DFT results

GLLB-SC run on trigonal InAlSb₂ [P3m1, trigonal] finished: calculated smallest direct gap = 0.903 eV
PBEsol run on orthorhombic BaZnF₄ [Cmc2₁, orthorhombic] finished: energy of formation = -3.1 eV/atom
r2SCAN run on Pb3Ge5 [C222] finished: density of states within about 0.2 eV of the Fermi level = 0.454 states/eV per atom
HSE06@PBE run on Zn4S3Te [Cm], -3% biaxial strain in the (001) plane finished: calculated band gap = 1.6 eV
EAM (force field) run on trigonal Co₃PdPt₂ [P3m1, trigonal] (remark: without LO-TO splitting) finished: top optical phonon = 279 cm-1
LDA run on trigonal In₅ScN₆ [P31m, trigonal] finished: calculated band gap = 0.8 eV
r2SCAN run on rhombohedral In₈P₇As [R3, rhombohedral], -1.2% [0001] uniaxial strain finished: volume = 24 Å³/atom
PBE run on NaHZnP2O7 [P-1] (remark: doubtful) finished: hole mass (harmonic mean over directions) = 3.726 m_e
SevenNet-l3i5 (machine-learned potential) run on orthorhombic CdHgPBr [Pmm2, orthorhombic], under an applied pressure of 6 GPa (remark: doubtful: it relaxed to a cell whose proportions differ from the given one's by over 8%) finished: volume = 27 Å³/atom
PBE run on orthorhombic TaW₃S₈ [Pmm2, orthorhombic] (remark: doubtful) finished: density of states within about 0.4 eV of the Fermi level = 0.217 states/eV per atom
GLLB-SC run on Al4Sb3P [P-43m], +3% uniaxial strain along [111] finished: hole mass (harmonic mean over directions) = 0.239 m_e
LDA run on Pd [Fm-3m] finished: elastic constant C44 = 87.38 GPa, Poisson's ratio (Hill average) = 0.378, longitudinal speed of sound in a polycrystal = 4.982 km/s, transverse speed of sound in a polycrystal = 2.207 km/s, elastic Debye temperature = 306.0 K; vs experiment: C44 = 71.7 GPa (single crystal), Poisson's ratio = 0.39 (polycrystal, 295 K), longitudinal speed of sound = 4540 m/s (fcc, 293 K), transverse speed of sound = 1900 m/s, or 1.9 km/s (fcc), Debye temperature = 275 K (fcc, calorimetric, approximate)